Computed values

| crystal | symmetry | functional | average volume per atom [Å^3/atom] | experiment |
|---|---|---|---|---|
| SrCO3 | R3m | HSE06 | 13.1 | SrCO3 (Pnma): volume = 12.84 Å³/atom (diffraction) |